{"compound": "SrGeN2O8", "space_group": "C2/m", "method": "RPA@r2SCAN", "formation energy [eV per atom]": -0.82}
{"compound": "ferroelectric lithium tantalate", "space_group": "R3c", "system": "+4.5% biaxial strain in the (0001) plane", "method": "r2SCAN", "strain normal to the (0001) plane [%]": -2.392}
{"compound": "Sr2Ag2NiO2Se2", "space_group": "I4/mmm", "method": "PBEsol", "lowest optical phonon at the zone centre (negative if imaginary) [cm⁻¹]": 45.47}
{"compound": "AlInTeS5", "space_group": "P1", "method": "LDA", "remark": "doubtful: it includes the strain energy of another functional's geometry", "formation energy [eV per atom]": -0.52}
{"compound": "SrSnO3", "space_group": "Cmcm", "system": "+1.6% uniaxial strain along [100], other dimensions held", "method": "HSE06+BSE", "refractive index at 589 nm with excitons": 2.074}
{"compound": "Ti3Y", "space_group": "Cmcm", "system": "on the lattice of ScTi3", "method": "r2SCAN", "mean distance to the nearest neighbour [Å]": 2.883, "mean distance from the Y site to its 12 nearest neighbours [Å]": 3.011}
{"compound": "CoCeGe3", "space_group": "I4mm", "system": "-0.5% uniaxial strain along [100]", "method": "PET-OMat-S (machine-learned potential)", "remark": "without LO-TO splitting", "highest zone-center phonon [cm⁻¹]": 297}
{"compound": "Al2Ga2As3Sb", "space_group": "Cmm2", "method": "PET-OMAD-S (machine-learned potential)", "formation energy [eV per atom]": -0.28}
{"compound": "SnPd2SrP", "space_group": "I4mm", "method": "PET-OMAD-S (machine-learned potential)", "lowest optical phonon at the zone centre (negative if imaginary) [cm⁻¹]": 35.09}
{"compound": "Hf3PbO8", "space_group": "I-42m", "method": "SevenNet-l3i5 (machine-learned potential)", "formation energy [eV per atom]": -2.80}
{"compound": "TaHfSi", "space_group": "Fmmm", "method": "r2SCAN", "volume [Å³ per atom]": 17.1}
{"compound": "AlHg2AgS4", "space_group": "I-42m", "method": "PET-MAD-S 1.6 (machine-learned potential)", "lowest optical phonon at the zone centre (negative if imaginary) [cm⁻¹]": 24.55, "mean lattice thermal conductivity at 300 K [W/(m K)]": 0.449, "lattice thermal conductivity across the c axis at 300 K [W/(m K)]": 0.465, "lattice thermal conductivity along the c axis at 300 K [W/(m K)]": 0.416, "mean lattice thermal conductivity at 300 K with a single isotope of each element [W/(m K)]": 0.450}
{"compound": "V3TiC2P2", "space_group": "P3m1", "method": "r2SCAN", "density of states within about 0.2 eV of the Fermi level [states/eV per atom]": 0.358}
{"compound": "L12 PtNi3", "space_group": "Pm-3m", "method": "PBEsol+DMFT", "largest lasting moment of a d shell in the paramagnet [μB]": 0.328, "largest instantaneous moment of a d shell [μB]": 1.056, "mass enhancement of the quasiparticles": 2.011}
{"compound": "Lu2O2Te", "space_group": "P-3m1", "system": "on the lattice of Lu2O2Se", "method": "r2SCAN+D3(BJ)", "calculated band gap [eV]": 0.97}
{"compound": "IrW2Ta2", "space_group": "I4/mmm", "method": "optB88-vdW", "volume [Å³ per atom]": 16.7}
{"compound": "TiPd2O6", "space_group": "P-31m", "method": "MACE-MPA-0 (machine-learned potential)", "shear modulus (Hill average) [GPa]": 83.02, "Young's modulus (Hill average) [GPa]": 217.6, "elastic constant C11 [GPa]": 321.8, "elastic constant C12 [GPa]": 151.7, "elastic constant C13 [GPa]": 150.1, "elastic constant C33 [GPa]": 214.3}
{"compound": "A15 Mo3Sn", "space_group": "Pm-3n", "system": "-3% biaxial strain in the (001) plane", "method": "HISS", "volume [Å³ per atom]": 15.4}
{"compound": "Zn6TiZrY4", "space_group": "C2/m", "method": "r2SCAN", "density [g/cm³]": 5.911, "lattice constant a [Å]": 14.62, "lattice constant b [Å]": 4.901, "lattice constant c [Å]": 8.471, "β of the conventional cell [°]": 124.8}
{"compound": "NiWSi2", "space_group": "Cm", "method": "MACE-MPA-0 (machine-learned potential)", "remark": "without LO-TO splitting", "highest zone-center phonon [cm⁻¹]": 295}
{"compound": "InGaAl4P2Bi4", "space_group": "Cm", "method": "r2SCAN", "remark": "without LO-TO splitting", "highest zone-center phonon [cm⁻¹]": 420}
{"compound": "Pd3Ni3Ti2", "space_group": "C222", "method": "PBEsol", "remark": "doubtful: it relaxed to a cell whose proportions differ from the given one's by over 8%", "longitudinal speed of sound in a polycrystal [km/s]": 5.825, "transverse speed of sound in a polycrystal [km/s]": 3.006, "elastic Debye temperature [K]": 425.8}
{"compound": "AgPtRhNb", "space_group": "I-4m2", "method": "PBEsol", "bulk modulus [GPa]": 238}
{"compound": "cobalt monogermanide", "space_group": "Pnma", "method": "PBEsol", "volume [Å³ per atom]": 12.7}
{"compound": "Y3PtGa3Si2", "space_group": "P-62m", "method": "optB88-vdW", "density of states within about 0.2 eV of the Fermi level [states/eV per atom]": 0.456}
{"compound": "BiBa4P3O10", "space_group": "P1", "method": "LDA", "calculated smallest direct gap [eV]": 2.135}
{"compound": "Ti5HfC3N3", "space_group": "P4mm", "method": "PBEsol", "density of states within about 0.4 eV of the Fermi level [states/eV per atom]": 0.317, "shear modulus (Hill average) [GPa]": 198.2, "Young's modulus (Hill average) [GPa]": 479.4, "elastic constant C11 [GPa]": 522.2, "elastic constant C12 [GPa]": 165.3, "elastic constant C13 [GPa]": 128.2}
{"compound": "scheelite-type YVO4", "space_group": "I41/a", "method": "HSE06", "calculated band gap [eV]": 4.53, "experiment": "YVO4 (I41/amd): optical gap = 3.78 eV (at an unstated temperature, by optical absorption, on a single crystal)"}
{"compound": "Y2NBi", "space_group": "P4/nmm", "system": "-1% biaxial strain in the (110) plane", "method": "r2SCAN", "lattice constant a [Å]": 4.530, "lattice constant c [Å]": 8.972, "density [g/cm³]": 7.230, "mean distance to the nearest neighbour [Å]": 2.488, "shortest distance from Bi to its first shell of neighbours [Å]": 3.184, "longest distance from Bi to its first shell of neighbours [Å]": 3.855}
{"compound": "HgMg2O3", "space_group": "I4/mmm", "method": "PET-OMAD-S (machine-learned potential)", "shear modulus (Hill average) [GPa]": 48.74, "Young's modulus (Hill average) [GPa]": 131.0, "elastic constant C11 [GPa]": 251.2, "elastic constant C12 [GPa]": 77.41, "elastic constant C13 [GPa]": 109.0, "elastic constant C33 [GPa]": 172.6}
{"compound": "Ga3Ba2Si", "space_group": "Amm2", "method": "r2SCAN", "density of states within about 0.4 eV of the Fermi level [states/eV per atom]": 0.519}
{"compound": "tetragonal BaPbO3", "space_group": "I4/mcm", "system": "+2% biaxial strain in the (100) plane", "method": "PBE0", "volume [Å³ per atom]": 15.9, "experiment": "unstrained BaPbO3 (C2/m): volume = 15.47 Å³/atom (diffraction)"}